First-principles data

[PET-OMAD-S (machine-learned potential)] Ge4 Pb1 Sn1 (space group P3m1): volume = 28 Å³/atom
[PET-MAD-S 1.6 (machine-learned potential)] Cu1 F4 Ga1 (space group P4̄3m), pressurized to 4 GPa: volume = 14 Å³/atom
[PBEsol] TiRhPtCu (space group Pmmm), at 4.5 GPa: volume = 13 Å³/atom
[HSE06] Ge2 S5 (space group C2/m): volume = 25 Å³/atom
[LDA] Al1 Au2 Y1 (space group Fm3̄m): volume = 19 Å³/atom
[HSE06] Ca1 Gd1 S1 Se1 (space group P4mm) (remark: not the ground state): volume = 24 Å³/atom
[PET-OMAD-S (machine-learned potential)] ordered Ga₀.₆₂₅Al₀.₃₇₅P₀.₁₂₅Sb₀.₈₇₅ (space group Pmm2): volume = 28 Å³/atom
[vdW-DF3-opt1] La5 Sb8 Y3 (space group R3̄m): volume = 32 Å³/atom
[r2SCAN] Ir1 Ta2 (space group I4/mmm), uniaxial strain ε = +1% along [001]: volume = 17 Å³/atom
[PET-OMat-S (machine-learned potential)] NbRh (space group Pmma): volume = 16 Å³/atom; vs expt.: volume 15.25 Å³/atom (diffraction)
[HSE06] Al1 Rh2 W1 (space group P4/mmm): volume = 14 Å³/atom
[rev-vdW-DF2] Nb1 S2 (space group P6̄m2): volume = 19 Å³/atom
[r2SCAN] pyrochlore Lu2V2O7 (space group Fd-3m), spins alternating (001) planes: volume = 11 Å³/atom
[PBEsol] Ca1 Mg1 Sb1 (space group I4/mmm): volume = 26 Å³/atom
[PBEsol] Nb3WPt8 (space group Immm): volume = 16 Å³/atom
[r2SCAN] Cu1 P1 Te3 (space group P4₂/mnm), -0.75% equibiaxial strain in (001): volume = 28 Å³/atom
[r2SCAN+rVV10] CrAsS4 (space group C2/m), started as C2/m (form 1): volume = 21 Å³/atom
[MACE-MPA-0 (machine-learned potential)] Cu1 O1 Sc3 (space group Cmcm), pressurized to 3 GPa: volume = 16 Å³/atom
[HSE06] F6 Os1 Rb1 (space group R3̄m): volume = 17 Å³/atom
[PET-OMat-S (machine-learned potential)] WSi2 (space group Pnma): volume = 14 Å³/atom; vs expt.: WSi2 (I4/mmm): volume 13.48 Å³/atom (diffraction)
[r2SCAN] O10 Sb3 Sn2 (space group C2/m) (remark: doubtful): volume = 13 Å³/atom
[PET-MAD-S 1.6 (machine-learned potential)] rutile SnO₂ (space group P4₂/mnm): volume = 12 Å³/atom; vs expt.: volume 11.91 Å³/atom (diffraction)
[HSE06] F6 Hg1 Rh1 (space group R3̄): volume = 15 Å³/atom
[PBEsol] BeTl2SnTe4 (space group Fmm2): volume = 29 Å³/atom
[r2SCAN] NbWIr6 (space group P-6m2): volume = 15 Å³/atom
[LDA] calcite-type InBO3 (space group R-3c), +1% uniaxial strain along [1-100]: volume = 10 Å³/atom; vs expt.: unstrained InBO3 (R-3c): volume 10.36 Å³/atom (296 K, diffraction)
[PET-OMat-S (machine-learned potential)] Ag1 Bi2 Cu4 Ni1 (space group Pm): volume = 17 Å³/atom
[MACE-MPA-0 (machine-learned potential)] Ag5 O4 Sb1 Se1 (space group P4/nmm): volume = 18 Å³/atom
[HSE06] Ca1 Ir1 Si1 Sn1 (space group Cmc2₁), pressurized to 2 GPa: volume = 20 Å³/atom
[r2SCAN] C2 Y3 (space group R3̄m), -1.6% equibiaxial strain in (112̄0): volume = 21 Å³/atom
[BEEF-vdW] Sc4ZrS (space group C2/c), at 0.5 GPa: volume = 23 Å³/atom
[PET-OMat-S (machine-learned potential)] Tl2SCl4Br2 (space group I4/mmm): volume = 29 Å³/atom